DFT results

BEEF-vdW run on KNaCuAs [P21/m] finished: calculated widest DOS gap near the Fermi level EF = 0.954 eV, calculated occupied-unoccupied gap = 0.954 eV
PET-OMat-S (machine-learned potential) run on Ti2NbAl3 [Cmmm, no. 65], (1 0 0) slab, slab thickness = 9.9 Å finished: surface energy γ = 1.64 J/m²
DFT-HSE06 run on Ba2La2CoTe2O12 [R-3, no. 148] finished: net magnetization = 0.16 μB/atom [expt.: saturation moment per atom 0.1105 μB (powder, in a saturating field, 1.3 K, pulsed-field magnetisation)]
MACE-MPA-0 (machine-learned potential) run on Mo2IrNiGe2 [P-4m2], (001) surface, 12.6 Å film finished: surface energy γ = 1.83 J/m²
N12 run on ZrIr2Zn [Fm-3m], neutral Ir vacancy, 32-atom cell finished: electronic DOS in a window of about ±0.4 eV centered on the Fermi energy = 0.292 states/eV per atom
DFT-r2SCAN run on TaRhCuNi3 [R3m, no. 160] finished: compression modulus = 247 GPa
DFT-r2SCAN run on La2AuAl6Ge4 [R-3m] finished: volume = 21.4 Å³ per atom
SevenNet-l3i5 (machine-learned potential) run on Ba2CuO4 [I4/mmm, no. 139] finished: formation energy per atom = -1.70 eV atom⁻¹
DFT-PBEsol run on CuAl7 [Cm, no. 8], point defect Pb_Al (next to 8 Al and 4 Cu), 1 out of 42 finished: substitutional energy = 1.36 eV
DFT-PBEsol run on ordered Cs0.4Li0.6I [C2/m, no. 12], point defect Te_I (3-fold site), 20% Te doping finished: calculated widest DOS gap near the Fermi level EF = 2.706 eV, calculated occupied-unoccupied gap = 0.416 eV
DFT-r2SCAN run on LuWO4 [P2/c, no. 13], (0 1 0) slab, slab thickness = 5.5 Å finished: mean nearest-neighbour distance = 1.907 Å, separation of the film's two opposite outermost atomic planes = 4.496 Å, shortest interatomic contact = 1.823 Å
DFT (LDA) run on Ir4RhAl5 [P4/mmm, no. 123], (1 1 0) slab, slab thickness = 8.5 Å finished: electronic DOS in a window of about ±0.2 eV centered on the Fermi energy = 0.421 states/eV per atom
DFT-PBEsol run on EuIr2Si2 [I4/mmm, no. 139] finished: electronic DOS in a window of about ±0.2 eV centered on the Fermi energy = 0.940 states/eV per atom, spin polarization near the Fermi level = 65.58 %, highest spin magnetic moment among all atomic sites = 6.633 μ_B
DFT-r2SCAN run on CoNi2Cu2Al5 [P4mm, no. 99], (1 1 0) slab, slab thickness = 4.1 Å finished: net magnetization = 0.11 μB/atom
DFT-PBEsol run on ordered Sn0.5Ge0.5S0.5Se0.5 [Pmmn, no. 59], (1 0 0) slab, slab thickness = 8.0 Å finished: calculated energy band gap = 0.73 eV
DFT-PBEsol run on SmOF (samarium oxyfluoride) [Pnma, no. 62], (0 1 0) slab, slab thickness = 5.6 Å finished: highest spin magnetic moment among all atomic sites = 4.979 μ_B
DFT-HSE06 run on V5Ge [Cmmm, no. 65], (0 1 0) slab, slab thickness = 18.4 Å finished: calculated energy band gap = 0.00 eV
DFT (LDA) run on V2SnO6 [P-31m, no. 162], (11-20) slab, slab thickness = 9.7 Å finished: electronic DOS in a window of about ±0.2 eV centered on the Fermi energy = 0.231 states/eV per atom, spin polarization near the Fermi level = 50.16 %, highest spin magnetic moment among all atomic sites = 0.700 μ_B
DFT-r2SCAN run on LaYIrGa, (010) film, about 10 Å thick (on the ordered crystal's own axes), with In for the outermost Ga finished: electronic DOS in a window of about ±0.2 eV centered on the Fermi energy = 0.771 states/eV per atom
SG4 run on La3NiIn5 [P31m, no. 157], point defect Tl_In (9-fold site), 1 out of 15 (remark: doubtful: it includes the strain energy of another functional's geometry) finished: substitutional energy = 0.17 eV
DFT-HSE06 run on K5AuCl4 [C2/m] finished: calculated direct band gap = 3.936 eV
r2SCAN+rVV10 run on CrPd5Te [P4/mmm, no. 123], point defect S_Te, 1 out of 4 (remark: not the ground state; doubtful: it includes the strain energy of another functional's geometry) finished: substitutional energy = 0.43 eV
HISS+SOC run on Ni2Nb4S8TeSe3 [P1] (remark: doubtful: it includes the strain energy of another functional's geometry) finished: excess enthalpy over a mechanical mixture of C2/m NiNb2S4Se2 and C2/m NiNb2S4Te2 = 0.190 meV per atom
DFT-HSE06 run on MgPd3Cu2 [P-3m1, no. 164], (10-10) slab, slab thickness = 3.7 Å (remark: doubtful) finished: electronic DOS in a window of about ±0.2 eV centered on the Fermi energy = 0.234 states/eV per atom
DFT-PBEsol run on TiCuSn4 [P4/mcc, no. 124], point defect W_Ti, 1 out of 4 finished: electronic DOS in a window of about ±0.4 eV centered on the Fermi energy = 0.566 states/eV per atom
r2SCAN+rVV10 run on HgZnTe2 [Pmn21], Sb substituting for Te (next to 3 Hg and 1 Zn), 1 in 16 finished: substitutional energy = 1.10 eV
DFT-r2SCAN run on MgAuCu2 [I4/mmm, no. 139], (1 0 0) slab, slab thickness = 5.8 Å (remark: doubtful: the k-mesh, or the interpolation on it, may be too coarse) finished: E_vac − EF = 4.22 eV
DFT (LDA) run on BiSbOS2 [P4/nmm, no. 129], point defect P_S (1-fold site), 12.5% P doping (remark: doubtful) finished: total magnetization of the cell = 0.206 μ_B, highest spin magnetic moment among all atomic sites = 0.095 μ_B
DFT (LDA) run on In2Ga4Te5Se, point defect v_Te (q = 0) (site 5 of 5) in a sheet, 36-atom simulation cell (remark: doubtful) finished: ionisation energy = 5.31 eV
DFT-PBEsol run on Fe3Co2Ga3 [R3m, no. 160] finished: length of lattice vector a = 3.995 Å, cell parameter along the c axis = 19.67 Å
PBEsol+DMFT run on Co6Pd [R-3m, no. 166] finished: largest long-lived d-shell local moment in the paramagnetic state = 0.980 μ_B, largest instantaneous d-shell magnetic moment = 1.681 μ_B, quasiparticle mass enhancement factor m*/mb = 2.333
DFT-HSE06 run on Nb6WRh [Pm-3, no. 200], point defect Rh_Nb (q = 0), 32-atom cell, chemical potentials of the pure elements (remark: doubtful: it includes the strain energy of another functional's geometry) finished: formation energy = -0.57 eV